DFT results

| Formula | Space group | Case | Theory | Remark | Result | observed |
|---|---|---|---|---|---|---|
| 4H-carborundum | P63mc | - | GGA-PBEsol | - | conduction-band effective mass 0.35 m₀ | electron mass = 0.36 m_e (4H, conductivity) |
| Be4TaCr | P63/mmc | - | GGA-PBE | - | maximum atom-resolved spin moment 0.000 μ_B | - |
| tetragonal bismuthyl bromide | - | +2.4% equibiaxial strain in (001) | PBE+D3(BJ) | - | reciprocal of the direction-averaged inverse hole effective mass 1.298 m₀; E_strained − E_unstrained 9.416 meV/atom; mean in-plane stress (negative in compression) 2.955 GPa | - |
| rock salt lanthanum monoarsenide | - | -3.6% equibiaxial strain in (001) | DFT-LDA | - | average volume per atom 26.2 Å³/atom | unstrained LaAs (Fm-3m): volume = 29.09 Å³/atom (diffraction) |
| Fe4PtNi3 | C2/m | - | GGA-PBE | - | average volume per atom 12.0 Å³/atom | - |
| GaAlSb2 | P-4m2 | -3% (001) biaxial strain, out-of-plane dimension fixed | HSE06@PBE | - | computed smallest direct gap 1.267 eV | - |
| TaNbFe4Ga2 | R-3m | - | MACE-MPA-0 (machine-learned potential) | - | average volume per atom 13.2 Å³/atom | - |
| Cu4In3GaO8 | P2/m | - | DFT-LDA | doubtful: the gap is so narrow that the bands may be inverted | conduction-band effective mass 0.46 m₀ | - |